Simulation summary

DFT-HSE06 gives C3 Cr1 Si1 Ta1 in P3m1, No. 156 a total magnetic moment per atom of 0.46 μB per atom.
rVV10 gives Pt2 Ru4 Ta1 W1 in C2/m, No. 12 a D(E) averaged from about 0.2 eV below to about 0.2 eV above EF of 0.796 states/eV per atom.
DFT-HSE06 predicts that Bi2 Pb1 S4 in R-3m, No. 166 has a computed Eg of 1.37 eV.
PBEsol+SOC predicts that As1 Ba1 Mn1 Ni1 Sb1 in C222_1, No. 20 has a total magnetic moment per atom of 0.60 μB per atom.
optB86b-vdW gives S2 Sb2 Te1 in R-3m, No. 166 (biaxially strained by +0.75% in the (0001) plane) an energy relative to the unstrained structure of 0.776 meV per atom and an average of the two in-plane principal stresses (tension taken as positive) of 0.633 GPa.
SG4 predicts that In2Ga2AsSb3 in Pmm2 (-2% biaxial strain in the (100) plane) has an energy relative to the unstrained structure of 6.667 meV per atom and an average of the two in-plane principal stresses (tension taken as positive) of -1.801 GPa.
DFT-HSE06 gives ordered Zr2Si0.75Ge0.25 in P422, No. 89 (remark: without LO-TO splitting) a maximum zone-center phonon frequency (no LO-TO splitting) of 334 1/cm.
DFT-PBEsol gives Ir1 Si2 in Pnnm, No. 58 a bulk elastic modulus of 185 GPa.
PBEsol+U predicts that ordered Mg0.5Cd0.25Zn0.25S in P-42m, No. 111 has an average volume per atom of 22.2 Å^3/atom.
DFT-r2SCAN gives Au1 Ga1 In2 in R3m, No. 160 a D(E) averaged from about 0.2 eV below to about 0.2 eV above EF of 0.350 states/eV per atom, a ⟨vF⟩ of 11.18 10⁵ m/s, a Drude ħω_p (rms average over x, y and z) of 7.497 eV, a Drude plasma frequency for light polarized in the basal plane of 7.185 eV, an intraband plasma frequency ωp (E ∥ c) of 8.084 eV and a product of resistivity and electron mean free path, averaged over directions of 10.97 10⁻¹⁶ Ω m².
DFT-PBEsol gives Sc3In3Al2N8 in P2/m (-3% uniaxial strain along [010], other dimensions held) an energy relative to the unstrained structure of 13.22 meV per atom and an axial stress under uniaxial loading (tensile positive) of -13.28 GPa.
DFT-PBEsol gives B19 TiAu martensite (biaxially strained by +1% in the (001) plane) a ⟨vF⟩ of 3.115 10⁵ m/s, a degree of spin polarisation around EF of 10.44 %, a maximum spin magnetic moment on a single atom of 0.464 Bohr magnetons, an energy relative to the unstrained structure of 2.553 meV per atom and an average of the two in-plane principal stresses (tension taken as positive) of 2.284 GPa. Measurements on TiAu (Pmma) find an ordered moment of 0.15 μB (for Ti, at 2 K, by neutron diffraction, on a polycrystal).
DFT-r2SCAN predicts that PtCdAgZn in P4mm (on the lattice of PtAuAgZn) has a basal-plane ρe-ph at room temperature of 6.132 μΩ cm, a phonon-limited resistivity along the c axis at room temperature of 6.185 μΩ cm, a dimensionless electron–phonon coupling λel-ph of 0.264 and an electron mean free path at room temperature of 18.80 nm.
r²SCAN+D3(BJ) predicts that NiAs-type AuSn ((0001) plane strained biaxially by +2.4%, remaining dimensions unchanged) has a D(E) averaged from about 0.2 eV below to about 0.2 eV above EF of 0.322 states/eV per atom, a ⟨vF⟩ of 11.96 10⁵ m/s and an average of the two in-plane principal stresses (tension taken as positive) of 4.373 GPa.
DFT-PBEsol predicts that Ba1 Ga2 Ge1 Mn1 in P4/mmm, No. 123 (biaxially strained by +2.4% in the (100) plane) has a computed Eg of 0.00 eV.
GW (G₀W₀@PBE) predicts that S1 Se1 Zr1 in P2_1/m, No. 11 (biaxially strained by +0.75% in the (100) plane) has a computed direct band gap of 1.655 eV.
rev-vdW-DF2 gives ScInSnAl in P-1 a D(E) averaged from about 0.4 eV below to about 0.4 eV above EF of 0.458 states/eV per atom.
DFT-r2SCAN predicts that rock-salt CaO in Fm-3m (-1.6% uniaxial strain along [110]) has an energy relative to the unstrained structure of 2.229 meV per atom and an axial stress under uniaxial loading (tensile positive) of -3.260 GPa.
RPA@r²SCAN predicts that wurtzite AlAs in P63mc has an enthalpy of formation of -0.66 eV per atom. Experimentally, AlAs (F-43m) has a formation enthalpy of -27.8 kcal/mol, or -0.603 eV/atom (298 K).
DFT-HSE06 gives Nb1 Ta2 in P4/nmm, No. 129 a computed Eg of 0.00 eV.
DFT-PBEsol gives Pd1 Pt1 Ti2 in Cmmm, No. 65 a νH of 0.326, a longitudinal wave velocity of the polycrystalline aggregate of 5.224 km s⁻¹, a vt (polycrystal) of 2.653 km s⁻¹ and a θD from elastic constants of 359.3 K.
PET-OMat-S (machine-learned potential) predicts that ordered Zn0.2Cd0.8Se0.2Te0.8 in Imm2, No. 44 has a lowest optical phonon frequency at Γ (imaginary shown as negative) of 30.18 1/cm.
DFT-r2SCAN gives Cs1 Ga1 Se2 in C2/c, No. 15 (pressurized to 1.5 GPa) (remark: without LO-TO splitting) a maximum zone-center phonon frequency (no LO-TO splitting) of 294 1/cm.
DFT-r2SCAN predicts that ordered Na0.5Li0.5InSe2 in I-4, No. 82 (with the lattice vectors of NaLiGa2Se4) has a static relative permittivity of 7.8.
BEEF-vdW gives Bi2O2S in Pnnm an average volume per atom of 19.0 Å^3/atom.
r²SCAN+D3(BJ) predicts that Ge1 In1 Sb1 Se1 in P3m1, No. 156 (remark: without LO-TO splitting) has a maximum zone-center phonon frequency (no LO-TO splitting) of 263 1/cm.
evGW0@r²SCAN gives BeMg3Te4 in I-42m a computed Eg of 3.75 eV.
PET-OMat-S (machine-learned potential) gives ordered CsLiS0.5Se0.5 in P4mm, No. 99 a lowest optical phonon frequency at Γ (imaginary shown as negative) of 53.83 1/cm, an average lattice thermal conductivity at room temperature of 0.883 W/m·K, a lattice thermal conductivity perpendicular to the c axis at room temperature of 1.102 W/m·K, a c-axis component of the lattice thermal conductivity tensor at room temperature of 0.444 W/m·K and an isotopically pure lattice thermal conductivity κ_pure at room temperature, averaged over x, y and z of 0.886 W/m·K.
DFT-PBEsol predicts that Nb1 O4 Sc1 in F-43m, No. 216 (remark: without LO-TO splitting) has a maximum zone-center phonon frequency (no LO-TO splitting) of 972 1/cm.
SCAN+rVV10 predicts that wolframite-type MgWO4 (biaxially strained by -2% in the (001) plane) has an average volume per atom of 10.5 Å^3/atom. In experiments on unstrained MgWO4 (P2/c), the volume is 11.00 Å³/atom (diffraction).
DFT-PBEsol predicts that Cd1 Cu2 S4 Si1 in Pmn2_1, No. 31 (uniaxial strain ε = +1.5% along [010]) has a lowest optical phonon frequency at Γ (imaginary shown as negative) of 50.67 1/cm.
PET-OMat-S (machine-learned potential) gives Al3 Co4 Si1 in P4/mmm, No. 123 an enthalpy of formation of -0.59 eV per atom.